DFT results

GeInSbTe₄, isolated sheet by DFT (LDA) (remark: doubtful) -> electron affinity (EA) 5.09 eV
AgInSe2 (I41/amd) by DFT-PBEsol -> atomic volume 21.7 A^3/atom [lab value: AgInSe2 (I-42d): volume = 27.00 Å³/atom (diffraction)]
monoclinic RbOH (P2₁/m) by DFT-r2SCAN -> hole effective mass m_h* harmonically averaged over directions 2.027 m₀
VNbO4 (P21), +1% uniaxial strain along [100] by SevenNet-0 (machine-learned potential) -> strain energy 0.008 meV per atom, stress along the uniaxial loading direction (positive for tension) 0.144 GPa
EuSe (Fm-3m), on the lattice of EuS by DFT (LDA) -> calculated band gap E_g 0.00 eV [lab value: unstrained EuSe (rock-salt, Fm-3m): optical gap = 1.78 eV (300 K)]
zinc-blende GaAs (F-43m), at 4 GPa by DFT-PBE (remark: without LO-TO splitting) -> ω_max(Γ) 270 cm^-1 [lab value: GaAs (F-43m) at ambient pressure: highest zone-centre phonon = 269.1 cm⁻¹ (polycrystal, 295 K, micro-Raman)]
monoclinic W₂Mo₂S₃Te₅ (Pm) by PET-MAD-S 1.6+D3(BJ) (machine-learned potential) -> G_VRH 23.73 GPa, isotropic Young's modulus in the Voigt–Reuss–Hill (VRH) scheme 58.20 GPa, Poisson's ratio ν_H in the Hill approximation 0.226
cubic Hf₄CN₃ (Pm-3m), at 7.5 GPa by PET-OMat-S (machine-learned potential) -> G_VRH 167.6 GPa, isotropic Young's modulus in the Voigt–Reuss–Hill (VRH) scheme 419.0 GPa, C11 599.1 GPa, C12 119.2 GPa, C44 131.4 GPa, Poisson's ratio ν_H in the Hill approximation 0.250
monoclinic Ba₂SiN₂Cl₂ (C2/m), on the lattice of Sr2SiN2Cl2 by DFT-PBE -> low-frequency dielectric constant 9.7
tetragonal TiCo₂Ni (P4/mmm) by DFT-PBEsol -> atomic volume 11.1 A^3/atom
FePtNi (P3m1), +1% biaxial strain in the (0001) plane by DFT-PBEsol -> calculated band gap E_g 0.00 eV
cubic MgAuF₃ (Pm-3m), on the lattice of MgHgF3 by DFT-PBEsol -> average nearest-neighbor distance ⟨d_NN⟩ 2.161 Å, mean Au-site bond distance (CN = 12) 2.822 Å
rhombohedral Ga₂AlInO₆ (R3), at 6 GPa by PBE0@PBE -> calculated E_g^dir 5.367 eV
orthorhombic TaWO₄ (Pmn2₁) by DFT (LDA) (remark: doubtful: it includes the strain energy of another functional's geometry) -> ΔE_f -2.76 eV atom⁻¹
rhombohedral In₃ScO₆ (R3), -3% biaxial strain in the (0001) plane, other dimensions held by DFT-PBE -> average nearest-neighbor distance ⟨d_NN⟩ 2.079 Å, shortest Sc nearest-neighbour distance 2.042 Å, longest Sc bond length in the first coordination shell 2.174 Å
4H-SiC, +1.5% biaxial strain in the (0001) plane by DFT-PBE (remark: without LO-TO splitting) -> ω_max(Γ) 881 cm^-1 [lab value: unstrained SiC (3-layer polytype, F-43m): highest zone-centre phonon = 795 cm⁻¹ (Raman)]
monoclinic Pb₂O₃ (P2₁/c) by mBJ -> hole effective mass m_h* harmonically averaged over directions 2.021 m₀
Rb3CdNi2F9 (P4/mmm) by PBE+U -> max. atomic spin moment m_s 1.850 μ_B
tetragonal RuAl₂ (I4/mmm), at 12 GPa by DFT-PBEsol -> calculated band gap E_g 0.00 eV [lab value: RuAl2 (Fddd) at ambient pressure: band gap = 0.3 eV (polycrystal, 95% dense, Arrhenius fit of resistivity above 500 K)]
FeSi-type OsSi (P2₁3), +2% biaxial strain in the (111) plane by DFT-PBEsol -> calculated band gap E_g 0.43 eV [lab value: unstrained OsSi (cubic FeSi type, P213): band gap = 0.34 eV (300 K)]
GaS, isolated sheet, on the lattice of GaSe by DFT-PBEsol -> electron affinity (EA) 4.51 eV
rhombohedral Na₂TaNbO₆ (R3) by DFT-PBEsol -> low-frequency dielectric constant 87.5
tetragonal ZrZn₂Al (P4/mmm) by DFT-PBEsol -> density 6.371 g/cm3, average nearest-neighbor distance ⟨d_NN⟩ 2.831 Å, a 4.004 Å, c 4.047 Å, mean Al-site bond distance (CN = 12) 2.842 Å
CuPt-ordered GaAs₀.₅Sb₀.₅ (R3m), +3% uniaxial strain along [0001] by DFT-r2SCAN (remark: doubtful) -> density of electronic states g(E) within roughly 0.2 eV on either side of the Fermi level 0.013 states/eV per atom
hexagonal ordered Si₀.₅Ge₀.₅ (P-6m2), -1.6% biaxial strain in the (0001) plane by PBE0 -> calculated band gap E_g 1.48 eV [lab value: Si0.5Ge0.5 (alloy, amorphous): optical gap = 1.45 eV (film, hydrogenated a-Si,Ge:H, about 50 at.% Ge, glow discharge, Tauc plot)]
Ga3TeSeS, sheet, +1.5% biaxial strain in its plane by DFT (LDA) -> electron effective mass 0.18 m₀
orthorhombic BC₂N (P222₁) by DFT-PBE -> atomic volume 5.9 A^3/atom
rhombohedral HfWCGe (R3m) by MACE-MPA-0 (machine-learned potential) -> ΔE_f -0.39 eV atom⁻¹
rhombohedral CuZn (R-3m), +2.25% biaxial strain in the (0001) plane by DFT-PBEsol (remark: doubtful) -> strain energy 9.424 meV per atom
h-BN (P6₃/mmc) by rev-vdW-DF2 -> bulk modulus 136 GPa [lab value: bulk modulus = 36 GPa (h-BN)]
W3MoO12 (P4mm) by DFT (LDA) -> atomic volume 13.6 A^3/atom
YScAl2N4 (Pmm2), -3% biaxial strain in the (001) plane by DFT (LDA) (remark: doubtful) -> electron effective mass 0.31 m₀